Computed values

formula & symmetry & functional & remark & V/N [Å³/atom] & measured \\
\hline
Ba3GeO & Pnma & r2SCAN+D3(BJ) & - & 30.6 & - \\
Rb2PdO2 & Cmc21 & GGA-PBEsol & - & 18.0 & - \\
AuCuSeS3 & P2_1/m & r2SCAN+rVV10 & - & 19.9 & - \\
Sc6As2S & C2/m & HSE & - & 20.3 & - \\
La8Bi2AsP3Te2 & C2/m & HSE12s & - & 31.4 & - \\
Li2TlMnBr6 & P-1 & GGA-PBEsol & - & 28.3 & - \\
Sc2ZrPd & P4/mmm & r2SCAN+SOC & - & 20.7 & - \\
Mg2PdAu6 & C2/m & GGA-PBEsol & - & 16.6 & - \\
YInO3 & Pnma & MACE-MPA-0 (machine-learned potential) & - & 13.4 & YInO3 (P63cm): volume = 13.86 Å³/atom (diffraction) \\
SrPd2As2P2 & Immm & HSE & - & 21.1 & - \\
ordered Ti3Mo1.5W0.5Rh & I4mm & GGA-PBEsol & - & 15.0 & - \\
MgZrPdCu & F-43m & r²SCAN & - & 16.8 & - \\
Cu3Ge & P6_3/mmc & r²SCAN & doubtful & 12.4 & - \\
FeCoPd2AsP & I2_12_12_1 & MACE-MPA-0 (machine-learned potential) & - & 13.3 & - \\
Zr3O4 & Fmmm & GGA-PBEsol & - & 12.1 & - \\
Au2Ag8Zn & C2/m & GGA-PBEsol & - & 16.5 & - \\
IrZnIn2 & P6_3/mmc & r²SCAN & - & 18.4 & - \\
Pt4AlGa & Pmc21 & r²SCAN & - & 14.8 & - \\
Ca4Ag3Bi & R-3m & SOGGA & - & 25.4 & - \\
ScTiCo2 & Fm-3m & SevenNet-0 (machine-learned potential) & - & 14.2 & - \\
YbNi2As2 & Fmmm & GAM & - & 16.2 & - \\
CrZrCN & R3m & GGA-PBEsol & not the ground state & 10.4 & - \\
SnCSi8 & Cm & PET-MAD-S 1.6 (machine-learned potential) & - & 18.9 & - \\
Ba2GeBi2 & C2/m & PET-OMAD-S+D3(BJ) (machine-learned potential) & - & 33.9 & - \\
ordered In0.25Ga0.75P0.25As0.75 & P1 & HSE & - & 23.6 & - \\
Mn8Ge & I4/mmm & r²SCAN & - & 10.8 & - \\
La4PtNi3 & Pmm2 & GGA-PBEsol & - & 22.4 & - \\
RbLiZnS2 & I-4m2 & MACE-MPA-0 (machine-learned potential) & - & 22.7 & - \\
ZnInGa & P-1 & GGA-PBEsol & - & 19.3 & - \\
V5Cu & P2/m & PET-OMAD-S (machine-learned potential) & - & 12.7 & - \\
ordered BaSe0.5Te0.5 & Pmmn & HSE & - & 40.1 & - \\
Cs2PuO2Br4 & C2/m & MACE-MPA-0 (machine-learned potential) & - & 37.8 & - \\